Calculated properties

Cs₂BaMnBr₆ (space group No. 164)
functional: HSE06
ρ: 3.599 g/cm³
mean nearest-neighbor separation: 2.964 angstrom
cell parameter a: 8.001 angstrom
c-axis length: 7.801 angstrom
average Ba-site bond length (6 nearest neighbors): 3.186 angstrom

Li₂PdAl (space group No. 216)
functional: GGA-PBEsol
ρ: 4.450 g/cm³
mean nearest-neighbor separation: 2.613 angstrom
cell parameter a: 6.035 angstrom
average Al-site bond length (8 nearest neighbors): 2.613 angstrom
experimental value: a = 6.033 Å (diffraction)